Rb3Co(NO3)Cl4 (Pnma): theory against experiment

Volume: calculated: r2SCAN+U 24.71 Å³/atom | experiment: 24.33 Å³/atom (173 K, diffraction)